DFT results

[HSE] minium (Pb₃O₄): theoretical maximum bandgap in the neighbourhood of the Fermi energy = 2.069 eV, theoretical HOMO-LUMO gap = 2.069 eV; vs expt.: band gap = 2.1 eV (n-type)
[HSE] CsRbTe in P4/nmm, tetragonal, Se_{Te}, 1 out of 8: theoretical maximum bandgap in the neighbourhood of the Fermi energy = 2.592 eV, theoretical HOMO-LUMO gap = 2.592 eV
[HSE] In₅Al₂N₂P₅ in Imm2, orthorhombic, Hᵢ[0], 28 atoms per supercell: theoretical maximum bandgap in the neighbourhood of the Fermi energy = 0.576 eV, theoretical HOMO-LUMO gap = 0.000 eV
[r2SCAN+D3(BJ)] W₃MoS₅Te₃ in Pm, monoclinic, Cl_{S} (site 4 of 5), 1 out of 10 (remark: doubtful): theoretical maximum bandgap in the neighbourhood of the Fermi energy = 0.471 eV
[r²SCAN] At, sheet: theoretical maximum bandgap in the neighbourhood of the Fermi energy = 0.837 eV, theoretical HOMO-LUMO gap = 0.837 eV
[HSE] ordered Mg₀.₂₅Zn₀.₇₅O in Pmc2₁, orthorhombic, N_{O} (site 3 of 4), 1 out of 16 (remark: doubtful): theoretical maximum bandgap in the neighbourhood of the Fermi energy = 1.521 eV; vs expt.: Mg0.25Zn0.75O (alloy, wurtzite, P63mc): band gap = 3.8 eV (film, 300 K, optical absorption)
[HSE] tetragonal Cu₂CdGeSe₄, Rh_{Ge}, 1 out of 4: theoretical maximum bandgap in the neighbourhood of the Fermi energy = 0.645 eV, theoretical HOMO-LUMO gap = 0.000 eV; vs expt.: undoped Cu2CdGeSe4 (tetragonal stannite, I-42m): band gap = 1.2 eV (single crystal, 300 K, optical absorption)
[AM05] ordered Mg₀.₇₅Hg₀.₂₅S in P4̄3m, cubic, Na_{Mg}, 1 out of 12: theoretical maximum bandgap in the neighbourhood of the Fermi energy = 1.872 eV, theoretical HOMO-LUMO gap = 0.000 eV
[HISS] Ge₂N₂O in Cm, monoclinic, W_{Ge}, 1 out of 12 (remark: doubtful): theoretical maximum bandgap in the neighbourhood of the Fermi energy = 2.591 eV
[LAK] MgTl₂SnTe₄ in I4̄2m, tetragonal: theoretical maximum bandgap in the neighbourhood of the Fermi energy = 1.147 eV, theoretical HOMO-LUMO gap = 1.147 eV
[HSE] HfSn₂GeO₈ in Cm, monoclinic: theoretical maximum bandgap in the neighbourhood of the Fermi energy = 4.229 eV, theoretical HOMO-LUMO gap = 4.229 eV
[DD-r2SCANH] TiMnPtAl in F4̄3m, cubic, Sc_{Ti}, 1 out of 8: theoretical maximum bandgap in the neighbourhood of the Fermi energy = 0.585 eV, theoretical HOMO-LUMO gap = 0.000 eV
[r2SCAN+rVV10] RuOsTe4 in P2/m: theoretical maximum bandgap in the neighbourhood of the Fermi energy = 0.620 eV, theoretical HOMO-LUMO gap = 0.620 eV
[HSE] Sc₂TiVO₆ in R3, rhombohedral, Hf_{Sc} (site 2 of 2), Hf doping level: 12.5% (remark: not the ground state): theoretical maximum bandgap in the neighbourhood of the Fermi energy = 0.938 eV, theoretical HOMO-LUMO gap = 0.000 eV, net magnetic moment of the simulation cell (spin only) = 13 μ_B, highest spin magnetic moment among all atomic sites = 2.509 μ_B
[vdW-DF] Zn₈S₃Se₂Te₃ in Pm, monoclinic, Sb_{Se} (site 2 of 2), 1 out of 4 (remark: doubtful): theoretical maximum bandgap in the neighbourhood of the Fermi energy = 0.422 eV
[HSE] CdHgZn₂Te₄ in Amm2, orthorhombic, Va_{Te}[0] (next to 1 Cd, 1 Hg and 2 Zn), 32 atoms per supercell: theoretical maximum bandgap in the neighbourhood of the Fermi energy = 1.669 eV, theoretical HOMO-LUMO gap = 1.669 eV
[HSE] ferroelectric LiTaO₃ in R3c, rhombohedral, Cd_{Li}, 1 out of 8: theoretical maximum bandgap in the neighbourhood of the Fermi energy = 4.809 eV, theoretical HOMO-LUMO gap = 0.000 eV; vs expt.: undoped LiTaO3 (R3c): band gap = 4.6 eV
[HISS] ordered GaP₀.₂₅As₀.₇₅ in Pm, monoclinic, As_{P}[0] (site 2 of 2), 32 atoms per supercell: theoretical maximum bandgap in the neighbourhood of the Fermi energy = 2.101 eV, theoretical HOMO-LUMO gap = 2.101 eV; vs expt.: GaP0.25As0.75 (alloy, F-43m): band gap = 1.72 eV (film, photoluminescence)
[HSE06@PBE] MgS in P6₃mc, hexagonal, Se_{S} (site 2 of 3), 1 out of 24: theoretical maximum bandgap in the neighbourhood of the Fermi energy = 4.316 eV, theoretical HOMO-LUMO gap = 4.316 eV
[HSE] Ga2B5N6As in Cm, neutral N vacancy (site 5 of 6), 42-atom cell (remark: doubtful): theoretical maximum bandgap in the neighbourhood of the Fermi energy = 0.674 eV
[HSE] Na₃InP₂O₈ in C2/m, monoclinic: theoretical maximum bandgap in the neighbourhood of the Fermi energy = 5.366 eV, theoretical HOMO-LUMO gap = 5.366 eV
[HSE] ordered PbS₀.₂Se₀.₈ in I4/m, tetragonal, Sb_{Pb} (next to 2 S and 4 Se), 1 out of 15: theoretical maximum bandgap in the neighbourhood of the Fermi energy = 0.630 eV, theoretical HOMO-LUMO gap = 0.000 eV
[TASK] Ag₂GaBSe₄ in I4̄, tetragonal: theoretical maximum bandgap in the neighbourhood of the Fermi energy = 1.950 eV, theoretical HOMO-LUMO gap = 1.950 eV
[r²SCAN] GaAlNP in Pmn21, neutral N interstitial, 32-atom cell: theoretical maximum bandgap in the neighbourhood of the Fermi energy = 0.211 eV, theoretical HOMO-LUMO gap = 0.211 eV